DFT results

Ba2ErCu3O7 (Pmmm) by r²SCAN => G 65.9 GPa, Young's modulus 169 GPa, Poisson's coefficient ν 0.28, D_calc 7.25 g cm⁻³, inverse volume compressibility 121 GPa, AU 0.55
TiMnCu4Zn2 (P4/mmm, tetragonal) by r²SCAN => G 49.7 GPa, Young's modulus 133 GPa, Poisson's coefficient ν 0.33, D_calc 7.81 g cm⁻³, inverse volume compressibility 132 GPa, AU 5.5
LaGaIrO6 (P-31c, trigonal) by r²SCAN => G 51.1 GPa, Young's modulus 137 GPa, Poisson's coefficient ν 0.34, D_calc 6.91 g cm⁻³, inverse volume compressibility 142 GPa, AU 0.92
MgAu3In (Cm) by r²SCAN => G 25.1 GPa, Young's modulus 69.4 GPa, Poisson's coefficient ν 0.38, D_calc 13.2 g cm⁻³, inverse volume compressibility 93.8 GPa, AU 1.9
Pt2TiIn (Pmmn, orthorhombic) by r²SCAN => G 54.5 GPa, Young's modulus 149 GPa, Poisson's coefficient ν 0.37, D_calc 14 g cm⁻³, inverse volume compressibility 185 GPa, AU 1.2
C4H11AuBIN2 (P-1, triclinic) by r2SCAN+rVV10 => G 5.8 GPa, Young's modulus 14.9 GPa, Poisson's coefficient ν 0.29, D_calc 3.08 g cm⁻³, inverse volume compressibility 10.2 GPa, AU 3.7
RhIr4 (R-3m, rhombohedral) by r²SCAN => G 224 GPa, Young's modulus 556 GPa, Poisson's coefficient ν 0.24, D_calc 20.5 g cm⁻³, inverse volume compressibility 360 GPa, AU 0.20
Zn3MnSe4 (I-42m, tetragonal) by r²SCAN => G 24.9 GPa, Young's modulus 66.0 GPa, Poisson's coefficient ν 0.32, D_calc 5.04 g cm⁻³, inverse volume compressibility 61.8 GPa, AU 0.78
Ti5Co4Au (P4/mmm) by r²SCAN => G 72.2 GPa, Young's modulus 188 GPa, Poisson's coefficient ν 0.30, D_calc 7.94 g cm⁻³, inverse volume compressibility 157 GPa, AU 0.17
Mg2Pd21P6 (Fm-3m, cubic) by r²SCAN => G 44.0 GPa, Young's modulus 122 GPa, Poisson's coefficient ν 0.38, D_calc 9.48 g cm⁻³, inverse volume compressibility 168 GPa, AU 0.03
Tl4UO5 (I4/m, tetragonal) by r²SCAN => G 19.9 GPa, Young's modulus 51.5 GPa, Poisson's coefficient ν 0.29, D_calc 9.59 g cm⁻³, inverse volume compressibility 37.6 GPa, AU 0.74
LaGeBi (Cmcm, orthorhombic) by r2SCAN+rVV10 => G 40.9 GPa, Young's modulus 101 GPa, Poisson's coefficient ν 0.24, D_calc 8.22 g cm⁻³, inverse volume compressibility 62.9 GPa, AU 0.36
CoPt9Zn2 (P4/mmm, tetragonal) by r²SCAN => G 83.1 GPa, Young's modulus 223 GPa, Poisson's coefficient ν 0.35, D_calc 18.4 g cm⁻³, inverse volume compressibility 241 GPa, AU 0.41
NaCaP3O9 (P-1, triclinic) by r²SCAN => G 30.6 GPa, Young's modulus 78.5 GPa, Poisson's coefficient ν 0.28, D_calc 2.86 g cm⁻³, inverse volume compressibility 57.3 GPa, AU 1.4 [measured: density = 2.865 g/cm³ (triclinic, crystalline polyphosphate fibre)]
Y4InS2 (Cmcm, orthorhombic) by r2SCAN+rVV10 => G 41.0 GPa, Young's modulus 105 GPa, Poisson's coefficient ν 0.28, D_calc 5.10 g cm⁻³, inverse volume compressibility 78.0 GPa, AU 0.74
HfRhAu2 (P4/nmm, tetragonal) by r²SCAN => G 58.7 GPa, Young's modulus 159 GPa, Poisson's coefficient ν 0.35, D_calc 16.4 g cm⁻³, inverse volume compressibility 178 GPa, AU 0.74
Cd2TeS (R3m) by r2SCAN+rVV10 => G 14.4 GPa, Young's modulus 39.5 GPa, Poisson's coefficient ν 0.37, D_calc 5.40 g cm⁻³, inverse volume compressibility 50.0 GPa, AU 1.4
BaV13O18 (P-1, triclinic) by r2SCAN+U => G 87.6 GPa, Young's modulus 222 GPa, Poisson's coefficient ν 0.27, D_calc 5.25 g cm⁻³, inverse volume compressibility 158 GPa, AU 0.41
SrMgAu (P-62m, hexagonal) by r²SCAN => G 15.2 GPa, Young's modulus 41.0 GPa, Poisson's coefficient ν 0.34, D_calc 6.46 g cm⁻³, inverse volume compressibility 43.4 GPa, AU 0.54
Ca3P4O13 (C2/c) by r²SCAN => G 29.0 GPa, Young's modulus 76.7 GPa, Poisson's coefficient ν 0.33, D_calc 3.03 g cm⁻³, inverse volume compressibility 68.9 GPa, AU 1.6
K3CuO2 (P41212) by r²SCAN => G 15.4 GPa, Young's modulus 40.0 GPa, Poisson's coefficient ν 0.30, D_calc 2.93 g cm⁻³, inverse volume compressibility 32.7 GPa, AU 0.15
Pr2US5 (Pnma, orthorhombic) by r²SCAN => G 40.5 GPa, Young's modulus 103 GPa, Poisson's coefficient ν 0.27, D_calc 6.07 g cm⁻³, inverse volume compressibility 75.2 GPa, AU 0.09
YNi2B2 (C2/c, monoclinic) by r²SCAN => G 74.1 GPa, Young's modulus 195 GPa, Poisson's coefficient ν 0.31, D_calc 6.30 g cm⁻³, inverse volume compressibility 171 GPa, AU 0.84
Cs2Pd3US6 (Fmmm, orthorhombic) by r2SCAN+rVV10 => G 15.2 GPa, Young's modulus 39.5 GPa, Poisson's coefficient ν 0.30, D_calc 5.39 g cm⁻³, inverse volume compressibility 31.3 GPa, AU 0.62
Zr6GaSn (Pm-3) by r²SCAN => G 54.6 GPa, Young's modulus 140 GPa, Poisson's coefficient ν 0.28, D_calc 7.07 g cm⁻³, inverse volume compressibility 105 GPa, AU 0.31
Gd2TiO5 (P21/c, monoclinic) by r²SCAN => G 37.1 GPa, Young's modulus 100 GPa, Poisson's coefficient ν 0.35, D_calc 6.39 g cm⁻³, inverse volume compressibility 105 GPa, AU 4.9
Sc5Sb3S (P63/mcm, hexagonal) by r²SCAN => G 53.2 GPa, Young's modulus 132 GPa, Poisson's coefficient ν 0.24, D_calc 5.39 g cm⁻³, inverse volume compressibility 84.2 GPa, AU 0.12
mackinawite (FeS) (P4/nmm, tetragonal) by r2SCAN+rVV10 => G 22.0 GPa, Young's modulus 54.0 GPa, Poisson's coefficient ν 0.23, D_calc 3.97 g cm⁻³, inverse volume compressibility 26.4 GPa, AU 2.6 [measured: density = 4.3 g/cm³ (mackinawite, natural mineral, minor Ni, calculated from X-ray cell); FeS (phase not stated): bulk modulus = 73 GPa]
TiNb2Cu (P4mm) by r²SCAN => G 47.3 GPa, Young's modulus 128 GPa, Poisson's coefficient ν 0.36, D_calc 7.63 g cm⁻³, inverse volume compressibility 150 GPa, AU 0.19
kagome-staircase Ni3V2O8 by r2SCAN+U => G 70.7 GPa, Young's modulus 182 GPa, Poisson's coefficient ν 0.29, D_calc 4.85 g cm⁻³, inverse volume compressibility 142 GPa, AU 0.02 [measured: density = 4.86 g/cm³ (powder, X-ray density, X-ray and neutron diffraction), bulk modulus = 143 GPa (powder, high-pressure X-ray diffraction to 7.6 GPa)]
Sr3Cu4Zn2 (C2/m, monoclinic) by r²SCAN => G 16.4 GPa, Young's modulus 43.7 GPa, Poisson's coefficient ν 0.33, D_calc 5.39 g cm⁻³, inverse volume compressibility 41.5 GPa, AU 1.8
C9H16B9NO (P-1, triclinic) by r2SCAN+rVV10 => G 5.9 GPa, Young's modulus 15.2 GPa, Poisson's coefficient ν 0.28, D_calc 1.32 g cm⁻³, inverse volume compressibility 10.9 GPa, AU 1.3